Calculated properties

Crystal & Symmetry & System & Method & Calculated band gap [eV] & measured \\
\hline
monoclinic NbSn2PtS8 & P2/m, No. 10 & two-dimensional structure, 2 layers & LDA & 0.0 & - \\
cubic MgAgSn & F-43m, No. 216 & (110) surface plane, 9.1 Å film & PBEsol & 0.0 & - \\
monoclinic W2Mo3S10 & Cm, No. 8 & two-dimensional structure, 2 layers & r2SCAN+D3(BJ) & 1.3 & Mo0.6W0.4S2 (alloy, P63/mmc): optical gap 1.83 eV (film, 5.2 nm, A exciton peak in optical transmission) \\
α-spodumene (LiAlSi2O6) & - & (001) surface plane, 4.9 Å film & HSE06 & 4.5 & - \\